As6 Mo2 Nb1 Ta1 [Cm, No. 8] was studied in DFT-r2SCAN, where its lattice constant a equals 13.92 angstrom, its b lattice parameter equals 3.308 angstrom, its unit cell dimension c equals 10.03 angstrom, its ρ equals 8.229 g/cm³, its average nearest-neighbor distance ⟨dNN⟩ equals 2.526 angstrom and its β angle of the conventional unit cell equals 126.9 deg. As2 B6 Mn21 [Fm3̄m, No. 225] was studied in DFT-PBE, where its lattice constant a equals 10.55 angstrom. Cu2SnTe3 [Cc] (-3% uniaxial strain along [001]) was studied in DFT-r2SCAN, where its lattice constant a equals 7.477 angstrom, its b lattice parameter equals 13.13 angstrom, its unit cell dimension c equals 7.290 angstrom, its ρ equals 6.132 g/cm³, its average nearest-neighbor distance ⟨dNN⟩ equals 2.596 angstrom and its shortest Te nearest-neighbour distance equals 2.550 angstrom. Experimentally, unstrained Cu2SnTe3 (phase not stated) has a density of 6.23 g/cm³ (directly measured, not X-ray). Within rVV10, C6H16O14 [P-1] (-1.5% biaxial strain in the (001) plane) is found to have a lattice constant a of 6.044 angstrom, a b lattice parameter of 6.839 angstrom, a unit cell dimension c of 7.298 angstrom, a ρ of 2.000 g/cm³, an average nearest-neighbor distance ⟨dNN⟩ of 1.063 angstrom and a shortest H nearest-neighbour distance of 0.984 angstrom. Within HSE06+D3, C₄H₄FN₃O [P2₁/c, No. 14] (at p = 2 GPa) is found to have a lattice constant a of 3.768 angstrom, a b lattice parameter of 9.328 angstrom, a unit cell dimension c of 13.06 angstrom, a ρ of 1.927 g/cm³, an average nearest-neighbor distance ⟨dNN⟩ of 1.164 angstrom and a shortest C nearest-neighbour distance of 1.078 angstrom. In experiments on C4H4FN3O (P21/c), a = 4.063 Å (single crystal, 150 K, single-crystal X-ray diffraction, on the paper's own axes). H1 K1 P1 [P1, No. 1] was studied in DFT-PBEsol, where its lattice constant a equals 4.886 angstrom, its b lattice parameter equals 5.683 angstrom, its unit cell dimension c equals 5.986 angstrom, its ρ equals 1.644 g/cm³, its average nearest-neighbor distance ⟨dNN⟩ equals 1.855 angstrom and its shortest K nearest-neighbour distance equals 2.636 angstrom. Se5 Te1 Tl4 [I4/m, No. 87] (at p = 1 GPa) was studied in DFT-r2SCAN, where its lattice constant a equals 9.639 angstrom, its unit cell dimension c equals 5.908 angstrom, its ρ equals 8.107 g/cm³, its average nearest-neighbor distance ⟨dNN⟩ equals 2.903 angstrom, its shortest Tl nearest-neighbour distance equals 2.964 angstrom and its maximum first-shell Tl–neighbour separation r_max equals 3.164 angstrom. Ba4ZrTaRu2O12 [R-3m] (+0.5% biaxial strain in the (0001) plane) was studied in DFT-r2SCAN, where its lattice constant a equals 5.910 angstrom, its unit cell dimension c equals 28.58 angstrom, its ρ equals 7.006 g/cm³, its average nearest-neighbor distance ⟨dNN⟩ equals 2.177 angstrom, its shortest Ta nearest-neighbour distance equals 2.012 angstrom and its maximum first-shell Ta–neighbour separation r_max equals 2.012 angstrom. Within DFT-r2SCAN, Ir3 O8 Ru1 [Immm, No. 71] (+3% strain applied along the [100] axis) is found to have a lattice constant a of 6.486 angstrom, a b lattice parameter of 6.286 angstrom, a unit cell dimension c of 6.283 angstrom, a ρ of 10.45 g/cm³, an average nearest-neighbor distance ⟨dNN⟩ of 1.951 angstrom and a shortest Ru nearest-neighbour distance of 1.945 angstrom. C1 Ge7 [Pmm2, No. 25] (+1% equibiaxial strain in (010)) was studied in DFT-r2SCAN, where its lattice constant a equals 3.853 angstrom, its b lattice parameter equals 7.645 angstrom, its unit cell dimension c equals 5.451 angstrom, its ρ equals 5.381 g/cm³, its average nearest-neighbor distance ⟨dNN⟩ equals 2.242 angstrom and its shortest Ge nearest-neighbour distance equals 2.030 angstrom. Ga4SbBi3 [R3m] was studied in DFT-r2SCAN, where its lattice constant a equals 4.452 angstrom, its unit cell dimension c equals 43.62 angstrom, its ρ equals 6.836 g/cm³, its average nearest-neighbor distance ⟨dNN⟩ equals 2.713 angstrom, its shortest Ga nearest-neighbour distance equals 2.664 angstrom and its maximum first-shell Ga–neighbour separation r_max equals 2.751 angstrom. C1 Te2 [Pbcn, No. 60] (+0.8% equibiaxial strain in (001)) was studied in HSE06+D3, where its lattice constant a equals 6.681 angstrom, its b lattice parameter equals 8.639 angstrom, its unit cell dimension c equals 8.131 angstrom, its ρ equals 3.782 g/cm³, its average nearest-neighbor distance ⟨dNN⟩ equals 1.895 angstrom and its shortest C nearest-neighbour distance equals 1.895 angstrom. Within DFT-r2SCAN, BaSrRu2O6 [Imm2] (-0.75% uniaxial strain along [001]) is found to have a lattice constant a of 5.635 angstrom, a b lattice parameter of 7.948 angstrom, a unit cell dimension c of 5.614 angstrom, a ρ of 6.909 g/cm³, an average nearest-neighbor distance ⟨dNN⟩ of 2.115 angstrom and a shortest Sr nearest-neighbour distance of 2.552 angstrom. Al2 Au2 Hf1 Ni2 Zr1 [P3m1, No. 156] was studied in DFT-r2SCAN, where its lattice constant a equals 4.246 angstrom, its unit cell dimension c equals 8.365 angstrom, its ρ equals 10.61 g/cm³ and its average nearest-neighbor distance ⟨dNN⟩ equals 2.550 angstrom. Fe1 Ni1 Rh2 Zr8 [P42₁2, No. 90] (-0.75% equibiaxial strain in (001)) was studied in DFT-r2SCAN, where its lattice constant a equals 6.371 angstrom, its unit cell dimension c equals 11.28 angstrom, its ρ equals 7.620 g/cm³, its average nearest-neighbor distance ⟨dNN⟩ equals 2.736 angstrom, its shortest Rh nearest-neighbour distance equals 2.729 angstrom and its maximum first-shell Rh–neighbour separation r_max equals 2.903 angstrom. Within DFT-PBEsol, Mo1 O3 Sr1 [Imma, No. 74] (-0.75% strain applied along the [001] axis) is found to have a lattice constant a of 5.608 angstrom, a b lattice parameter of 7.909 angstrom, a unit cell dimension c of 5.546 angstrom, a ρ of 6.253 g/cm³, an average nearest-neighbor distance ⟨dNN⟩ of 2.126 angstrom and a shortest Mo nearest-neighbour distance of 1.972 angstrom. When unstrained Mo1 O3 Sr1 (cubic perovskite, Pm-3m) is measured, the density is 6.127 g/cm³ (theoretical density). Cu1 Mn1 O2 [P1̄, No. 2] was studied in DFT-r2SCAN, where its lattice constant a equals 2.878 angstrom, its b lattice parameter equals 3.130 angstrom, its unit cell dimension c equals 5.885 angstrom, its ρ equals 5.446 g/cm³, its average nearest-neighbor distance ⟨dNN⟩ equals 1.855 angstrom and its shortest Cu nearest-neighbour distance equals 1.832 angstrom. Experimentally, Cu1 Mn1 O2 (P-1) has a = 5.575, b = 2.88, c = 5.893 Å (triclinic distorted delafossite, C-1 setting, 2 K, neutron powder diffraction, on the paper's own axes). Experimentally, Cu1 Mn1 O2 (crednerite, C2/m) has a density of 5.34 g/cm³. Hf1 Pt1 Se4 [P1̄, No. 2] was studied in rev-vdW-DF2, where its lattice constant a equals 3.743 angstrom, its b lattice parameter equals 7.242 angstrom, its unit cell dimension c equals 11.24 angstrom, its ρ equals 7.928 g/cm³ and its average nearest-neighbor distance ⟨dNN⟩ equals 2.583 angstrom. Within DFT-r2SCAN, AlB2-type TiB₂ is found to have a lattice constant a of 3.025 angstrom, a unit cell dimension c of 3.222 angstrom, a ρ of 4.519 g/cm³, an average nearest-neighbor distance ⟨dNN⟩ of 1.956 angstrom, a shortest Ti nearest-neighbour distance of 2.376 angstrom and a maximum first-shell Ti–neighbour separation r_max of 2.376 angstrom. Experiment gives it a = 3.03, c = 3.23 Å (AlB2 type) and a density of 4520 kg/m³, or 4.52 g/cm³ (hexagonal). Cu2 Hf1 Se3 [C2/m, No. 12] was studied in DFT-HSE06, where its lattice constant a equals 19.17 angstrom, its b lattice parameter equals 3.861 angstrom, its unit cell dimension c equals 6.868 angstrom, its ρ equals 7.124 g/cm³, its average nearest-neighbor distance ⟨dNN⟩ equals 2.440 angstrom and its β angle of the conventional unit cell equals 95.67 deg. Within DFT-r2SCAN, Si4 Sn1 [Imm2, No. 44] is found to have a lattice constant a of 3.997 angstrom, a b lattice parameter of 20.07 angstrom, a unit cell dimension c of 5.651 angstrom, a ρ of 3.386 g/cm³ and an average nearest-neighbor distance ⟨dNN⟩ of 2.393 angstrom. ZrTi2PdNi3P4 [Pm] (+1.5% biaxial strain in the (001) plane) was studied in DFT-r2SCAN, where its lattice constant a equals 6.275 angstrom, its b lattice parameter equals 3.695 angstrom, its unit cell dimension c equals 6.853 angstrom, its ρ equals 6.203 g/cm³, its average nearest-neighbor distance ⟨dNN⟩ equals 2.344 angstrom and its shortest Zr nearest-neighbour distance equals 2.634 angstrom. Within r2SCAN+D3(BJ), Ca1 Cl6 Pd1 [R3̄m, No. 166] (remark: doubtful) is found to have a lattice constant a of 10.69 angstrom. Li14 Mn2 O9 [P3̄, No. 147] (+1% equibiaxial strain in (0001)) was studied in DFT-HSE06, where its lattice constant a equals 5.856 angstrom, its unit cell dimension c equals 7.920 angstrom, its ρ equals 2.478 g/cm³, its average nearest-neighbor distance ⟨dNN⟩ equals 1.898 angstrom, its shortest O nearest-neighbour distance equals 1.868 angstrom and its maximum first-shell O–neighbour separation r_max equals 2.195 angstrom.